Within GGA-PBEsol, PtPdRu2Ni2Si3 in Amm2 is found to have a formation energy per atom of -0.59 eV per atom.
Within optB86b-vdW, monoclinic VWSi₄ in C2/m (remark: doubtful: it includes the strain energy of another functional's geometry) is found to have a formation energy per atom of -0.37 eV per atom.
Within r2SCAN meta-GGA, monoclinic Cu₂GeS₃ (remark: doubtful: it includes the strain energy of another functional's geometry) is found to have a formation energy per atom of -0.43 eV per atom. Measurements on Cu2GeS3 (Cc) find a formation enthalpy of -0.3691 eV/atom (298 K, EMF).
Within r²SCAN+D3(BJ), BiBa3N in P63/mmc is found to have a formation energy per atom of -1.10 eV per atom.
Within optB88-vdW, Ti2Cl3Br3 in Pm is found to have a formation energy per atom of -1.85 eV per atom.
Within r2SCAN meta-GGA, orthorhombic PtPdSi₂ in Pmc2₁ is found to have a formation energy per atom of -0.60 eV per atom.
Within r2SCAN meta-GGA, cubic TiGa₃ in Pm3̄m is found to have a formation energy per atom of -0.33 eV per atom.
Within DFT-LDA, an isolated sheet of α-TiNI (1L nanosheet) (remark: doubtful: it includes the strain energy of another functional's geometry) is found to have a formation energy per atom of -1.55 eV per atom.
trigonal CdZnTe₂ in P3m1 was studied in PET-OMat-S+D3(BJ) (machine-learned potential), where its formation energy per atom equals -0.35 eV per atom.
tetragonal HfSiO₄ in I4₁/amd was studied in DFT-LDA (remark: doubtful: it includes the strain energy of another functional's geometry), where its formation energy per atom equals -3.58 eV per atom. As measured, it has a formation enthalpy of -2050 kJ/mol (powder, 298 K, drop solution calorimetry).
monoclinic TaMoSe₄ in Cm was studied in DFT-LDA (remark: doubtful: it includes the strain energy of another functional's geometry), where its formation energy per atom equals -0.78 eV per atom.
Within GGA-PBEsol, monoclinic Cd₂Zn₈TeS₅Se₄ in Pm (remark: doubtful: it includes the strain energy of another functional's geometry) is found to have a formation energy per atom of -0.62 eV per atom.